Calculated properties

r²SCAN+rVV10 run on SrLaPt2Sb2 (P-3m1) finished: N(E) within ~0.2 eV of EF = 0.342 states/eV per atom
PBEsol run on Li3TaSe2Te2 (Cmm2), +0.75% uniaxial strain along [010] (remark: without LO-TO splitting) finished: maximum zone-center phonon frequency (no LO-TO splitting) = 386 cm-1
HSE06 run on Zn3As2O8 (P-1) finished: calculated band gap Eg = 4.22 eV
HSE06 run on BeCd3Te2Se2 (Cmm2) finished: ρ = 5.536 g/cc, mean distance to the closest neighbouring atom = 2.486 Å, length of lattice vector a = 8.578 Å, cell length b = 8.723 Å, unit-cell parameter c = 6.089 Å, nearest-neighbor distance averaged over Se atoms = 2.283 Å
MACE-MPA-0 (machine-learned potential) run on KTlS (P3m1) finished: atomic volume = 33.2 Å^3/atom
HSE06 run on SrAg2In (F-43m) finished: atomic volume = 24.9 Å^3/atom
BLYP run on Li2O (Fm-3m), +3% uniaxial strain along [001] (remark: without LO-TO splitting) finished: maximum zone-center phonon frequency (no LO-TO splitting) = 514 cm-1; vs measured: unstrained Li2O (antifluorite, Fm-3m): highest zone-centre phonon = 520 cm⁻¹ (powder, Raman spectroscopy)
r²SCANh run on Zn3SSeTe (Cm) finished: calculated band gap Eg = 2.21 eV
PET-OMat-S (machine-learned potential) run on FeCoSn4 (I422) finished: atomic volume = 19.0 Å^3/atom
HSE06 run on Mg4LaY (F-43m), -1.5% equibiaxial strain in (110) finished: atomic volume = 26.7 Å^3/atom
PBEsol run on MgNiAl2 (Cmcm) finished: Debye temperature from elastic constants = 474.1 K
r2SCAN run on Li2AcBSe2S2 (Fmm2) finished: nearest-neighbor distance averaged over Se atoms = 2.101 Å